1. PbMg3S4 in R3m, at 3 GPa: PBEsol cell length a 3.964 angstrom, lattice constant c 41.79 angstrom, density 3.577 g/cm^3, mean nearest-neighbour distance 2.448 angstrom, min. Mg–1NN distance 2.400 angstrom, distance from Mg to its farthest first-shell neighbor 2.436 angstrom
2. S8 Sn3 Zr1 in R-3m: PBEsol formation energy -0.67 eV/atom
3. Ga1 Lu1 O3 in Cm: PBE+D4 CBM effective mass 0.40 m_0
4. magnesium hafnate (MgHfO3) in R3c: PBE static relative permittivity 17.7
5. Al1 Fe1 La2 O6 in Fm-3m: PBEsol density 7.078 g/cm^3
6. Al5 N1 P4 in Imm2: PBE+D3 CBM effective mass 0.44 m_0
7. MgO in Fm-3m: PBE theoretical smallest direct gap 4.859 eV [experiment: band gap = 7.8 eV]
8. Ge3 Si8 Sn1 in P3m1: GFN1-xTB (tight binding) (remark: without LO-TO splitting) ω_max(Γ) 451 cm-1
9. Mn2 Ti2 V1 Zn3 in Amm2, (001) plane strained biaxially by +2%: MACE-MPA-0 (machine-learned potential) V/N 14.5 Å3/atom
10. WReS4, sheet: HSE06 (remark: doubtful: this k-mesh is coarse for a metal) workfunction 4.44 eV
11. InScO3 in P63/mmc: MACE-MPA-0 (machine-learned potential) elastic tensor component C44 61.71 GPa, Poisson's ratio from the Hill-averaged bulk and shear moduli 0.326, polycrystalline longitudinal sound velocity 6.418 km/s, transverse acoustic velocity vT in polycrystalline form 3.260 km/s, elastic-constant Debye temperature TD 460.5 K
12. O2 Sn1 Zn1 in P4mm: PBE+D3(BJ) V/N 16.9 Å3/atom